{"formula": "tungsten tetrachloride oxide", "sg": "#79", "xc": "PBE0", "lattice constant a [angstrom]": 9.606, "c [angstrom]": 3.995, "measured": "a = 8.48, c = 3.99 Å"}
{"formula": "anhydrous beryllium sulfate", "sg": "#82", "xc": "optB88-vdW", "lattice constant a [angstrom]": 4.451, "c [angstrom]": 6.960, "measured": "a = 4.493, c = 6.894 Å (tetragonal)"}
{"formula": "TlCr5Se8", "sg": "C2/m", "xc": "revPBE+D3", "remark": "D3 may have made this false", "lattice constant a [angstrom]": 18.302, "lattice constant b [angstrom]": 3.652, "c [angstrom]": 9.044, "∠(a, c) [degrees]": 103.92, "measured": "a = 18.699, b = 3.594, c = 8.942 Å (diffraction, on the paper's own axes)"}
{"formula": "strontianite (SrCO3)", "sg": "Pnma", "xc": "BEEF-vdW", "lattice constant a [angstrom]": 6.220, "lattice constant b [angstrom]": 5.190, "c [angstrom]": 8.494, "measured": "a = 6.02, b = 5.093, c = 8.376 Å (diffraction, on the paper's own axes)"}
{"formula": "Sn4As3", "sg": "R-3m", "xc": "revPBE+D3", "lattice constant a [angstrom]": 4.066, "c [angstrom]": 35.620, "measured": "a = 4.087, c = 36.045 Å (X-ray diffraction)"}
{"formula": "tetragonal Cr5Si3", "xc": "MS2", "lattice constant a [angstrom]": 9.105, "c [angstrom]": 4.627, "measured": "a = 9.17, c = 4.636 Å (tetragonal, X-ray diffraction)"}
{"formula": "barium zinc fluoride", "sg": "#36", "xc": "r2SCAN+D4", "lattice constant a [angstrom]": 4.210, "lattice constant b [angstrom]": 14.434, "c [angstrom]": 5.800, "measured": "a = 4.184, b = 14.496, c = 5.825 Å (113 K, diffraction, on the paper's own axes)"}
{"formula": "dinickel silicide", "sg": "#62", "xc": "r2SCAN0", "lattice constant a [angstrom]": 5.041, "lattice constant b [angstrom]": 3.616, "c [angstrom]": 6.876, "measured": "a = 4.992, b = 3.741, c = 7.061 Å (on the paper's own axes)"}
{"formula": "cubic yttrium sesquioxide", "xc": "SCAN", "lattice constant a [angstrom]": 10.597, "measured": "a = 10.607 Å (bixbyite)"}
{"formula": "GaNb4S8", "sg": "F-43m", "xc": "B3LYP", "lattice constant a [angstrom]": 10.161, "measured": "a = 9.987 Å (50 K, diffraction)"}
{"formula": "LaNi", "sg": "Cmcm", "xc": "vdW-DF3-opt2", "lattice constant a [angstrom]": 3.814, "lattice constant b [angstrom]": 10.724, "c [angstrom]": 4.345, "measured": "a = 3.907, b = 10.81, c = 4.396 Å (on the paper's own axes)"}
{"formula": "half-Heusler SnIrMn", "xc": "SCAN", "lattice constant a [angstrom]": 6.099, "measured": "a = 6.182 Å (diffraction)"}